First-principles data

Q: What does GFN1-xTB (tight binding) give for SnSi3Ge2C2 (Cm) (remark: doubtful: the cell and its end members may not have kept one structure)?
A: The excess enthalpy over a mechanical mixture of Cm SnSi3Ge4 and Cm SnSi3C4 is 102.3 meV per atom.

Q: What does r²SCAN give for a two-dimensional crystal of Td-tungsten telluride (1 layer thick)?
A: The workfunction is 4.61 eV.
Experiment gives WTe2 (Pmn21) a work function of 4.9 eV ((001) face, laser ARPES).